Experiment gives YbO (Fm-3m) a volume of 14.35 Å³/atom (diffraction). According to LDA, rock-salt YbO has a volume of 12.7 Å³/atom.
According to PBE, Pt4GeSi3 (Pm) (on the lattice of Ni4GeSi3) has a density of states within about 0.2 eV of the Fermi level of 0.189 states/eV per atom.
At the MACE-MPA-0 (machine-learned potential) level, Mo4IrPt2Ag (#25) shows a lowest optical phonon at the zone centre (negative if imaginary) of 58.97 cm⁻¹.
According to PBE+U, Rb3CoNi2F9 (P63/mmc) has a lattice constant a of 5.952 Å and a lattice constant c of 14.55 Å.